First-principles data

In experiments on TeO3 (R-3c), the volume is 11.27 Å³/atom (diffraction).
Task: estimate the PBEsol result for β-TeO3.
Answer: volume 11.7 Å³ per atom

Task: estimate the MACE-MPA-0 (machine-learned potential) result for monoclinic InZr2C [Cm, no. 8].
Answer: volume 18.3 Å³ per atom

Task: estimate the PBEsol+D3(BJ) result for Cd2Al2Se3Te2 [P-3m1].
Answer: volume 26.1 Å³ per atom

Q: What does PBEsol give for tetragonal ZnLa3N [P4/mmm, no. 123]?
A: The volume is 23.4 Å³ per atom.

Task: estimate the PBEsol result for cubic RuSr2 [Fm-3m, no. 225].
Answer: volume 30.0 Å³ per atom

Q: What does r²SCAN+rVV10 give for orthorhombic Lu2BaO4 [Cmcm, no. 63]?
A: The volume is 14.8 Å³ per atom.

Task: estimate the PET-OMAD-S (machine-learned potential) result for cubic AuPdTi6 [Pm-3, no. 200].
Answer: volume 15.8 Å³ per atom

Task: estimate the r²SCAN result for tetragonal Ga3NiLa [I-4m2, no. 119].
Answer: volume 18.6 Å³ per atom